DFT results

| compound | space group | case | functional | remark | result | measured |
|---|---|---|---|---|---|---|
| Be3CdZn3Se7 | R3m | - | PET-OMAD-S (machine-learned potential) | - | incompressibility 65 GPa | - |
| SSeZr | P3m1 | at 1.5 gigapascals | GFN1-xTB (tight binding) | doubtful: it relaxed to a cell whose proportions differ from the given one's by over 8% | computed VBM–CBM gap 0.20 eV | SSeZr (P-3m1): band gap 1.46 eV (single crystal, n-type, approximate) |
| Ga2S8Zn5 | I-4m2 | - | DFT-r2SCAN | - | cell volume per atom 20.1 Å³ per atom | - |
| L12 Mn3Pt | Pm-3m | -1.2% uniaxial strain along [110] | PET-OMat-S (machine-learned potential) | - | lowest Γ-point phonon frequency excluding acoustic modes (imaginary reported as negative) 131.8 cm⁻¹ | - |
| Cs2Sb2STe2Se | P1 | - | DD-RSH-CAM | - | computed smallest valence-to-conduction band gap at the same k-point 2.506 eV | - |
| WC-type molybdenum phosphide | - | - | PET-MAD-S 1.6 (machine-learned potential) | without LO-TO splitting | highest-frequency Γ mode without LO–TO splitting 371 cm⁻¹ | highest zone-centre phonon 409 cm⁻¹ (single crystal, Raman at room temperature) |
| Br6HOs | C2/m | at 8 gigapascals | r²SCAN+SOC | - | net magnetization 0.00 μB/atom | - |
| In2GaN2As | P3m1 | +3% shear strain between [1-100] and [11-20] | MACE-MPA-0 (machine-learned potential) | - | elastic strain energy 2.164 meV per atom; shear stress 1.263 GPa | - |
| Ta5W | P-1 | - | DFT-r2SCAN | - | cell volume per atom 17.6 Å³ per atom | - |
| Mg2Y2AgAu3 | I4mm | - | DFT-HSE06 | - | cell volume per atom 20.8 Å³ per atom | - |
| B2Lu2O4SSe | Cm | - | DFT-PBEsol | - | formation energy -2.48 eV atom⁻¹ | - |
| In4LaY | F-43m | - | DFT-PBEsol | - | incompressibility 65 GPa | - |
| NiAs-type titanium monoselenide | - | (11-20) biaxial strain, ε = +1% | r²SCAN+rVV10 | - | cell volume per atom 17.2 Å³ per atom | unstrained TiSe (P63/mmc): volume 17.06 Å³/atom (diffraction) |
| ZrPtGeSi | Pmn21 | - | AM05 | - | DOS within ~0.2 eV of EF 0.258 states/eV per atom | - |
| AlCdSSb | R3m | - | DFT-r2SCAN | - | formation energy -0.58 eV atom⁻¹ | - |
| AsGaInP | R3m | -4.5% biaxial strain in (0001), no Poisson relaxation | DFT-r2SCAN | - | elastic strain energy 56.88 meV per atom; average in-plane stress (σxx + σyy)/2 (tensile > 0) -9.207 GPa | - |